| compound | space group | case | theory | volume per atom [Å³ per atom] | expt. |
|---|---|---|---|---|---|
| ZrFeRhGa | F-43m | -0.75% biaxial strain in the (001) plane | HSEsol | 14.0 | - |
| rhombohedral SrCO3 | R3m | - | DFT (PBEsol) | 12.7 | SrCO3 (Pnma): volume 12.95 Å³/atom (diffraction) |